Computed values

Compound  Space group  System  Theory  Remark  Volume [Å³ per atom]  experiment
Ti2TaNbSe8  C2/m  -  DFT-PBEsol  -  21.6  -
Ba2YZn4O8  Cmmm  -  DFT-PBE  -  14.4  -
BaSrTbTaO₆  F-43m  -  SevenNet-l3i5 (machine-learned potential)  -  15.4  -
Tl2SbBi  P4/mmm  -  PBE+D3(BJ)  -  29.7  -
Cu₄In₃GaO₈  P-3m1  -0.75% biaxial strain in the (0001) plane  MACE-MPA-0 (machine-learned potential)  -  13.5  -
Fe₄Co₃Ni  Cmmm  -  MEAM (force field)  -  11.6  -
thortveitite-type Mg2As2O7  C2/m  +3% biaxial strain in the (010) plane  DFT-r2SCAN  -  12.2  unstrained Mg2As2O7 (C2/m): volume 11.77 Å³/atom (diffraction)
ZnSnO₃  R32  at 7.5 GPa  MACE-MPA-0 (machine-learned potential)  -  11.3  -
WPtSe4  P-3m1  -  rev-vdW-DF2  -  21.4  -
Mg₆S₃Se₂Te  P4/mmm  -  DFT-PBE  -  20.4  -
CdPtF6  R-3  -  DFT-PBE  -  13.6  volume 13.82 Å³/atom (diffraction)
Ge-III  -  -  DFT-PBE  -  21.5  volume 20.45 Å³/atom (diffraction)
Fe₃CoB₄  Pm  -  DFT-PBE  -  7.9  -
MoSSe  P-6m2  -0.75% biaxial strain in the (0001) plane  GFN1-xTB (tight binding)  doubtful: it relaxed to a cell whose proportions differ from the given one's by over 8%  18.7  -
HfZrN₂  P4mm  +2% biaxial strain in the (001) plane  PET-MAD-S 1.6 (machine-learned potential)  -  12.3  -
NbWMo₂S₈  Pmm2  -3% biaxial strain in the (010) plane  GFN1-xTB (tight binding)  doubtful: it relaxed to a cell whose proportions differ from the given one's by over 8%  16.3  -
In₄TeSe₂S  Cm  -  DFT-PBE  -  29.9  -
Pb₄S₂SeTe  Pm  +0.75% biaxial strain in the (100) plane  DFT (LDA)  -  27.6  -
Pt₂GeSi  Pmc2₁  -2% biaxial strain in the (001) plane  PET-OMat-S (machine-learned potential)  -  15.9  -
alpha-AuSe  C2/m  started as C2/m (form 2)  PBE+D3(BJ)  -  23.0  volume 23.11 Å³/atom (diffraction)
BaSrGe₂O₆  P4/mmm  -  SevenNet-0 (machine-learned potential)  -  12.1  -
Al₂InN₃  Immm  -  DFT-PBEsol  -  9.8  -
AgCu₂Sn  R-3m  at 4.5 GPa  PET-MAD-S 1.6 (machine-learned potential)  -  15.1  -
KTiOTe  Pmm2  -2% biaxial strain in the (010) plane  DFT-PBE  -  26.9  -